First-principles data

| formula | space group | system | measured | functional | remark | computed smallest direct gap [eV] |
|---|---|---|---|---|---|---|
| Pb2SiSe4 | P2_1/c, No. 14 | +1% uniaxial deformation along [001] | - | r²SCAN | - | 2.104 |
| B3 MgO | - | - | MgO (Fm-3m): band gap = 7.83 eV | HSE06 | - | 5.064 |
| PbZr3O4F6 | Fm-3m, No. 225 | - | - | HSE06@PBE | - | 5.057 |
| SiGe | I-4m2 | -1.6% biaxial strain in the (001) plane | - | GFN1-xTB (tight binding) | - | 0.468 |
| LaYAl2O6 | R32, No. 155 | - | - | HSE06@PBE | - | 6.721 |
| Ge3Si3N8 | P-6, No. 174 | -1% uniaxial deformation along [0001] | - | HSE06@PBE | - | 4.779 |
| SnCd4S4Se | I-4m2, No. 119 | - | - | PBE | - | 0.986 |
| SnSiC2 | R3m | - | - | PBE0@PBE | - | 3.705 |
| KGeI3 | Pm-3m | - | - | TPSS | - | 0.563 |
| KNaP2O6 | R3, No. 146 | - | - | r²SCAN | - | 5.321 |
| Ta3NbO10 | Pm | +3.6% biaxial strain in the (001) plane | - | PBE | - | 2.654 |
| SrAl2ZrO6 | R32, No. 155 | - | - | PBE0@PBE | - | 6.117 |
| HfZrSe4 | Pc, No. 7 | - | - | HSE06@PBE | - | 1.922 |
| Al2AsP | P3m1, No. 156 | +3% (10-10) biaxial strain, out-of-plane dimension fixed | - | GW (G₀W₀@PBE) | - | 2.244 |
| epsilon-FeSi | - | at p = 8 GPa | FeSi (cubic FeSi (B20), P213) at ambient pressure: smallest direct gap = 0.07 eV (single crystal, 7 K, spectroscopic ellipsometry) | GW (G₀W₀@PBE) | doubtful: the step to a band edge, which was taken from another method's bands, may not hold here | 0.192 |
| LaLuAl2O6 | P-3m1, No. 164 | at p = 5 GPa | - | PBEsol | - | 3.914 |